{"formula": "HfAl2PbO6", "sg": "Amm2", "xc": "r²SCAN+rVV10", "onset of strong absorption (10 per μm) [eV]": 4.860, "reflectance at 589 nm [%]": 13.53, "refractive index at 589 nm": 2.163, "extinction coefficient at 589 nm": 0.000, "refractive index at 193 nm": 2.392, "extinction coefficient at 193 nm": 1.018}
{"formula": "C16H6N4O4", "sg": "P2_1", "case": "at 6 GPa", "xc": "r²SCAN+D3(BJ)", "volume [Å³ per atom]": 9, "experiment": "C16H6N4O4 (P21) at ambient pressure: volume 10.83 Å³/atom (100 K, diffraction)"}
{"formula": "SnPb4S4Te", "sg": "I4mm", "case": "-0.5% strain applied along the [100] axis", "xc": "GGA-PBEsol", "volume [Å³ per atom]": 28}
{"formula": "YLa7O12", "sg": "Pm", "xc": "r²SCAN", "shortest distance from Y to its first shell of neighbours [Å]": 2.316, "longest distance from Y to its first shell of neighbours [Å]": 2.693}
{"formula": "ordered MgTe0.2Se0.8", "sg": "Immm", "xc": "optB88-vdW", "remark": "doubtful: it includes the strain energy of another functional's geometry", "energy of formation [eV per atom]": -1.2}
{"formula": "Pb2V6O", "sg": "P-3m1", "case": "using the Ti6Pb2O cell parameters", "xc": "r²SCAN", "density of states within about 0.2 eV of the Fermi level [states/eV per atom]": 0.800}
{"formula": "Co2Cr", "sg": "Pnma", "xc": "MACE-MPA-0 (machine-learned potential)", "shear modulus (Hill average) [GPa]": 109.5, "Young's modulus (Hill average) [GPa]": 285.2, "Poisson's ratio (Hill average)": 0.302, "longitudinal speed of sound in a polycrystal [km/s]": 6.615, "transverse speed of sound in a polycrystal [km/s]": 3.525, "elastic Debye temperature [K]": 532.6}
{"formula": "Sn2MgCaP4", "sg": "I-4", "xc": "EV93", "hole mass (harmonic mean over directions) [m_e]": 0.535}
{"formula": "NbKRb2O4", "sg": "I-42m", "xc": "r²SCAN", "elastic constant C33 [GPa]": 51.98, "elastic constant C44 [GPa]": 7.12, "Poisson's ratio (Hill average)": 0.388, "longitudinal speed of sound in a polycrystal [km/s]": 3.648, "transverse speed of sound in a polycrystal [km/s]": 1.560, "elastic Debye temperature [K]": 183.3}
{"formula": "InBr", "sg": "Cmcm", "case": "-4.5% biaxial strain in the (010) plane", "xc": "GGA-PBEsol", "volume [Å³ per atom]": 29, "experiment": "unstrained InBr (Cmcm): volume 32.67 Å³/atom (diffraction)"}
{"formula": "TiSn2Se3Te3", "sg": "Cm", "xc": "HSE", "remark": "doubtful: it includes the strain energy of another functional's geometry", "energy of formation [eV per atom]": -0.5}
{"formula": "TiGeSe", "sg": "P4/nmm", "xc": "PET-OMAD-S (machine-learned potential)", "bulk modulus [GPa]": 111}
{"formula": "Zn2Si", "sg": "Fm-3m", "xc": "LAK", "volume [Å³ per atom]": 17}
{"formula": "AuMgBa6", "sg": "I4/mmm", "xc": "GGA-PBEsol", "volume [Å³ per atom]": 46}
{"formula": "Cu8Nb", "sg": "I4/mmm", "xc": "GGA-PBEsol", "energy of formation [eV per atom]": 0.1}
{"formula": "BaF2 (barium difluoride)", "sg": "P6_3/mmc", "case": "at 8 GPa", "xc": "HSE", "mean electron mass [electron masses]": 0.55}